* AgSc2AsSe2 (I-4m2): revTPSS cell volume per atom 27.7 Å³ per atom
* WVC2 (R-3m): PET-MAD-S 1.6 (machine-learned potential) cell volume per atom 9.7 Å³ per atom
* CaLa (P-6m2): LDA cell volume per atom 34.7 Å³ per atom
* Cd4Zn2SeS3Te2 (C2), -3% biaxial strain in the (001) plane: r2SCAN cell volume per atom 26.1 Å³ per atom
* Ba3B2Ti3O12 (P-62m): r2SCAN+D3(BJ)-ATM cell volume per atom 12.7 Å³ per atom [lab value: volume 13.03 Å³/atom (diffraction)]
* Fe2MnPd (Cmmm): BLYP (remark: not the ground state) cell volume per atom 14.2 Å³ per atom
* Pb4ZnS5 (I-4m2): r2SCAN+rVV10 cell volume per atom 30.9 Å³ per atom
* ordered CdS0.8Se0.2 (R3m): PBEsol+D3(BJ) cell volume per atom 25.0 Å³ per atom
* Cd2Zn3STe4 (R3m): LDA cell volume per atom 27.9 Å³ per atom
* VIrO4 (Cmmm): CHGNet 0.3.0 (machine-learned potential) cell volume per atom 10.7 Å³ per atom
* HfPdCuGe2 (I-4m2): PET-OMat-S (machine-learned potential) cell volume per atom 16.3 Å³ per atom
* Hf2N2Se (P63/mmc), (0001)-plane biaxial strain: -0.75%: r2SCAN cell volume per atom 14.8 Å³ per atom
* In2ZrF6 (C2/m), +1% [100] uniaxial strain: PBEsol cell volume per atom 19.2 Å³ per atom
* Bi3S3O2 (I4/mmm), (001)-plane biaxial strain: +0.8%: r2SCAN+D3(BJ) cell volume per atom 20.7 Å³ per atom [lab value: unstrained Bi3S3O2 (I4/mmm): volume 20.31 Å³/atom (diffraction)]
* BaTeSe2 (P4mm), (001)-plane biaxial strain: +2%: r2SCAN cell volume per atom 32.9 Å³ per atom
* V2Pd5Pt (I4/mmm): SevenNet-l3i5 (machine-learned potential) (remark: not the ground state) cell volume per atom 14.9 Å³ per atom